Computed values

Compound; Space group; Case; Method; Remark; Result; observed
GeSi₃; P4̄m2; +0.8% axial strain in the [100] direction; r2SCAN; -; "c 10.94 Å; density 3.132 g/cc; average nearest-neighbour interatomic distance 2.375 Å; min. Si–1NN distance 2.361 Å; longest Si–X distance (X = first-shell neighbor) 2.401 Å; mean lateral strain ε_lat -0.155 %"; -
Cd2P2O7; C2/m; on the lattice of Co2P2O7; HSE06; -; theoretical minimum direct energy gap 6.409 eV; -
NbAs; I4₁md; (110) biaxial strain, ε = -1%; LDA; without LO-TO splitting; ω_max(Γ) 293 cm^-1; unstrained NbAs (body-centred tetragonal, non-centrosymmetric (C4v), I41md): highest zone-centre phonon = 275 cm⁻¹ (single crystal, 300 K, Raman spectroscopy)
InGaSb₂; C222; -; MS2; -; "electronic DOS in a window of about ±0.2 eV centered on the Fermi energy 0.384 states/eV per atom; avg. Fermi velocity v_F 10.84 10⁵ m/s"; -
BaSnSSe; Pmm2; -; HSE06; -; heat of formation -1.3 eV/atom; -
InGa3N3As; Cm; -; MS-B86bl; doubtful: it includes the strain energy of another functional's geometry; heat of formation 0.1 eV/atom; -
D022 TaNi₃; -; (001) biaxial strain, ε = -3.6%; BEEF-vdW; -; V/N 12 Å^3/atom; unstrained TaNi3 (I4/mmm): volume = 12.26 Å³/atom (diffraction)
Ru₃As₇P₅; P1; +1% axial strain in the [010] direction; r2SCAN; -; V/N 18 Å^3/atom; -
TlPF₄; C2; -; SevenNet-l3i5 (machine-learned potential); -; "VRH shear modulus G 4.47 GPa; isotropic Young's modulus in the Voigt–Reuss–Hill (VRH) scheme 11.30 GPa; Poisson's ratio (Voigt–Reuss–Hill average) 0.263; longitudinal sound velocity v_l (polycrystalline) 1.839 km/s; S-wave velocity of the polycrystalline material 1.043 km/s; elastic Debye temperature θ_D 125.2 K"; -
Pb₄HgS₃Se₂; R3m; -; AM05; -; theoretical minimum direct energy gap 0.441 eV; -
NbRu₅Si₄; P4/mmm; -; PET-OMat-S (machine-learned potential); -; "VRH shear modulus G 87.38 GPa; isotropic Young's modulus in the Voigt–Reuss–Hill (VRH) scheme 233.4 GPa; elastic modulus C11 434.1 GPa; elastic modulus C12 120.0 GPa; elastic modulus C13 166.7 GPa; elastic modulus C33 353.3 GPa"; -
InAl₄Sb₄P; Cm; -; r²SCAN+SOC; -; formation energy referenced to the Cm phases of InAl₄Sb₅ and InAl₄P₅ 28.11 meV atom⁻¹; -
AgInTeSe; P1; -; LDA; -; theoretical band gap E_g 0.0 eV; -
CaPtGeSi₂; I4mm; -; vdW-DF3-opt2; -; V/N 18 Å^3/atom; -
TaAgAl; I4mm; -; r²SCAN+D3(BJ); -; heat of formation -0.1 eV/atom; -
AuAlSeS; P2; -; PBEsol; doubtful; static relative permittivity 14; -
TaTiNi₂Ge₄; P4mm; under 10 GPa; HSE12s; -; "electronic DOS in a window of about ±0.2 eV centered on the Fermi energy 0.229 states/eV per atom; spin polarization near E_F -22.01 %; largest local magnetic moment (spin contribution) 0.751 Bohr magnetons"; -
BaMgAu₂; R3̄m; -; HSE03; -; softest optical mode frequency at q = 0 (negative if unstable) 64.17 cm^-1; -
NiWO₄; P2/c; -; LDA; not the ground state; V/N 10 Å^3/atom; volume = 10.65 Å³/atom (diffraction)
MgTlF₃; Pm3̄m; -; HSE06; -; theoretical minimum direct energy gap 5.389 eV; -
sinoite (Si₂N₂O); -; [001]–[100] shear strain: +2.25%; r2SCAN; -; "strain energy per atom 1.196 meV atom⁻¹; shear stress 1.437 GPa"; -
OsAsSe; P2₁/c; -; r2SCAN; without LO-TO splitting; ω_max(Γ) 310 cm^-1; -
Ti₃Ru₄Cu; Pmmm; at the lattice parameters of Ti₃Ru₄Al; WC; -; electronic DOS in a window of about ±0.2 eV centered on the Fermi energy 0.721 states/eV per atom; -
NaInSiO₄; I4̄; -; PBEsol; -; bulk modulus K 46 GPa; -